DFT results

crystal; symmetry; system; theory; result; observed
α-quartz O2Si; P3_121; (0001)-plane biaxial strain: -1%; non-SCC DFTB (tight binding); volume 12.1 Å³ per atom; unstrained O2Si (P3221): volume 12.56 Å³/atom (diffraction)
Cd5ZnS5Se; P3m1; -; Stillinger-Weber (force field); "shear modulus (Hill average) 39.89 GPa; Young's modulus (Hill average) 99.07 GPa; elastic constant C11 119.7 GPa; elastic constant C12 39.25 GPa; elastic constant C13 33.57 GPa; elastic constant C33 123.5 GPa"; -